r2SCAN run on SrGaC3 (P6/mmm, #191) finished: net magnetic moment = 0.0 μB per atom
r2SCAN run on YZr3In2 (P4/mmm, #123) finished: volume = 24 Å³ per atom
Boltzmann equation in PET-MAD, on a structure that the potential relaxed and DFT didn't run on GeO2 (C2/c, #15), temperature: 300 finished: share of the lattice thermal conductivity that is tunnelling between modes at 300 K by the Boltzmann equation in a learned potential = 7.34 %, share of the heat-carrying phonons' scattering that is by four-phonon collisions at 300 K by the Boltzmann equation in a learned potential = 18.0 %, free path beyond which half of the heat is carried at 300 K by the Boltzmann equation in a learned potential = 24.6 nm, lattice thermal conductivity along a at 300 K by the Boltzmann equation in a learned potential = 4.26 W/(m K), lattice thermal conductivity along b at 300 K by the Boltzmann equation in a learned potential = 3.24 W/(m K), lattice thermal conductivity along c at 300 K by the Boltzmann equation in a learned potential = 6.65 W/(m K) [measured: GeO2 (P42/mnm): thermal conductivity 52.9 W/(m K) (film, 1100 nm, along c, 300 K, time-domain thermoreflectance)]
r2SCAN run on monoclinic ZnAs2 finished: shear modulus = 35 GPa, Young's modulus = 87 GPa
r2SCAN run on Al4B6O15 (R3, #146), temperature: 300 finished: lattice thermal conductivity along c at 300 K by the Boltzmann equation in r2SCAN = 23.32 W/(m K), ratio of the lattice thermal conductivity to the linear expansion at 300 K in r2SCAN = 3.60 MW/m
r2SCAN run on Mg4PdAu3 (Im-3m, #229) finished: width of the hyperbolic range of photon energy = 0.00 eV, chroma C* = 10, lightness L* = 94, redness a* = -3, yellowness b* = 10, least plasma energy over polarisations = 7.78 eV
r2SCAN run on CaNd3Sc4Te8 (R-3m, #166) finished: shear modulus = 28 GPa, Young's modulus = 73 GPa
phonons at Γ and the response to a field (r2SCAN) run on AgSe (Pbca), temperature: 300, bands: hse06, carriers: holes, doping: 19 finished: static permittivity, as AMSET was given it = 14.5, polar phonon's effective energy = 7 meV
HSE06 run on rhombohedral BaTiO3 (R3m, #160) finished: formation energy = -3.2 eV per atom [measured: BaTiO3 (P4mm): formation enthalpy -1659.8 kJ/mol, or -3.4405 eV/atom (298 K)]
r2SCAN run on HfAl4C4 (P63mc) finished: bulk modulus = 188 GPa
r2SCAN+rVV10 run on Sc2ZnAl (Fm-3m, #225) finished: density = 4.03 g/cm³, energy above competing phases = 1 meV/atom, cohesive energy = 3.91 eV/atom, states at Fermi level = 0.59 per eV per atom
r2SCAN, at 300 K with vibrations run on CoO2 (Pbcn, #60) finished: volume at 300 K with vibrations by r2SCAN = 8.47 Å³ per atom [measured: CoO2 (Cm): volume 10.12 Å³/atom (diffraction)]
r2SCAN with the coupling to phonons run on LiLaMg2 (P42/mmc, #131) finished: Sommerfeld coefficient γ in r2SCAN = 4.54 mJ/(mol K²)
Boltzmann equation in r2SCAN+rVV10 run on LuSi3O (P-3m1), temperature: 300 finished: mean lattice thermal conductivity at 300 K by the Boltzmann equation in r2SCAN = 16.10 W/(m K), mean width of the phonons, as a share of their frequency, in r2SCAN with dispersion forces at 300 K = 0.9 %, share of the lattice thermal conductivity that is tunnelling between modes at 300 K by the Boltzmann equation in r2SCAN = 3.47 %
Boltzmann equation in r2SCAN+rVV10 run on TlBiTeSe (R3m, #160), temperature: 300 finished: mean lattice thermal conductivity at 300 K by the Boltzmann equation in r2SCAN = 1.01 W/(m K), lattice thermal conductivity in its worst direction at 300 K by the Boltzmann equation in r2SCAN = 0.83 W/(m K), ratio of the best direction's lattice thermal conductivity to the worst's at 300 K by the Boltzmann equation in r2SCAN = 1.33, mean width of the phonons, as a share of their frequency, at 300 K by the Boltzmann equation in r2SCAN = 5.27 %, share of the lattice thermal conductivity that is tunnelling between modes at 300 K by the Boltzmann equation in r2SCAN = 13.16 %
r2SCAN run on LaPt2O4 (I41/a) finished: width of the clear window above the lowest plasmon = 0.00 eV, width of the hyperbolic range of photon energy = 0.80 eV, chroma C* = 17, lightness L* = 39, redness a* = 4, yellowness b* = -16
r2SCAN+rVV10 run on CdSbAs (I212121, #24) finished: shear modulus = 20 GPa, Young's modulus = 52 GPa
r2SCAN+rVV10 run on KLaP2Se6 (P21/c) finished: net magnetic moment = 0.0 μB per atom
r2SCAN run on CdAs2 (Pna21, #33) finished: density = 5.28 g/cm³, energy above competing phases = 7 meV/atom, cohesive energy = 2.41 eV/atom [measured: CdAs2 (tetragonal, I4122): density 5.88 g/cm³]
HSE06 run on TlSc3Te5 (C2/m, #12) finished: formation energy = -1.3 eV per atom
r2SCAN run on SmTaO4 (P2/c) (remark: 4f moments left out) finished: net magnetic moment = 0.0 μB per atom
r2SCAN run on GaSiSb (P41212, #92), (103) face (remark: perhaps lowered by a distortion) finished: surface energy = 0.8 J/m²
Boltzmann equation in the hybrid HSE06 run on chalcopyrite ZnGeAs2 (I-42d, #122), temperature: 300 finished: mean lattice thermal conductivity at 300 K by the Boltzmann equation in HSE06 = 19.42 W/(m K), lattice thermal conductivity in its worst direction at 300 K by the Boltzmann equation in HSE06 = 19.10 W/(m K), ratio of the best direction's lattice thermal conductivity to the worst's at 300 K by the Boltzmann equation in HSE06 = 1.05, mean width of the phonons, as a share of their frequency, at 300 K by the Boltzmann equation in HSE06 = 0.68 %, share of the lattice thermal conductivity that is tunnelling between modes at 300 K by the Boltzmann equation in HSE06 = 1.25 % [measured: thermal conductivity 0.11 W/(cm K), or 11 W/(m K) (300 K)]
r2SCAN+rVV10 run on Sc6OsTe2 (P-62m) finished: spin polarisation of the current, negative for the minority spin = 0.00 %, root-mean-square Fermi velocity = 1.82 10⁵ m/s, lowest plasma frequency of any direction = 1.58 eV, resistivity times mean free path = 33.1 10⁻¹⁶ Ω m², resistivity times mean free path, along the best axis = 25.2 10⁻¹⁶ Ω m², resistivity times mean free path, along the worst axis = 39.1 10⁻¹⁶ Ω m²